{"formula": "Ag3KO2", "sg": "P-3m1", "xc": "PBEsol", "remark": "doubtful: it includes the strain energy of another functional's geometry", "E_form [eV/atom]": -0.34}
{"formula": "SrAs2O6", "sg": "P-31m", "case": "in the CaAs2O6 lattice", "xc": "r²SCAN", "remark": "doubtful", "reciprocal of the direction-averaged inverse hole effective mass [m_e]": 2.763}
{"formula": "SnSi3C2Ge2", "sg": "Pm", "case": "+1.6% biaxial strain in the (010) plane, other dimensions held", "xc": "PBEsol", "density of states N(E) averaged over approximately EF ± 0.2 eV [states/eV per atom]": 0.076, "energy relative to the unstrained structure [meV per atom]": 7.347, "average in-plane normal stress (+ tensile, − compressive) [GPa]": 4.378}
{"formula": "CoPdNiSi6", "sg": "Imm2", "case": "-0.8% uniaxial strain along [010]", "xc": "PBEsol", "density of states N(E) averaged over approximately EF ± 0.2 eV [states/eV per atom]": 0.168, "energy relative to the unstrained structure [meV per atom]": 0.310, "applied uniaxial stress (σ > 0 for tension) [GPa]": -0.771}
{"formula": "AlB2-type YB2", "case": "uniaxial strain ∥ [1-100]: +1.5%, transverse dimensions constant", "xc": "PET-OMAD-S (machine-learned potential)", "energy relative to the unstrained structure [meV per atom]": 2.460, "applied uniaxial stress (σ > 0 for tension) [GPa]": 4.421}
{"formula": "CsCl-type KI", "xc": "PBE", "static k value": 10.4, "measured": "KI (Fm-3m): static permittivity 4.94 (at 1 MHz)"}
{"formula": "W2Al", "sg": "P42/mnm", "case": "+1% biaxial strain in the (110) plane", "xc": "r²SCAN", "density of states N(E) averaged over approximately EF ± 0.4 eV [states/eV per atom]": 0.504, "energy relative to the unstrained structure [meV per atom]": 4.443, "average in-plane normal stress (+ tensile, − compressive) [GPa]": 4.635}
{"formula": "fluorite-type NiSi2", "xc": "TPSS", "volume [Å³ per atom]": 13.1, "measured": "volume 13.17 Å³/atom (diffraction)"}
{"formula": "TiSiC2", "sg": "R3m", "xc": "PBEsol", "K0 [GPa]": 190}
{"formula": "GeCPb6", "sg": "Cm", "xc": "BLYP", "remark": "doubtful: it includes the strain energy of another functional's geometry", "E_form [eV/atom]": 0.37}
{"formula": "GaBSb2", "sg": "P-6m2", "xc": "r²SCAN+rVV10", "volume [Å³ per atom]": 27.9}
{"formula": "RuTiSr2O6", "sg": "I4/m", "case": "under biaxial strain of +1.6% in the (001) plane", "xc": "PBE", "volume [Å³ per atom]": 12.6}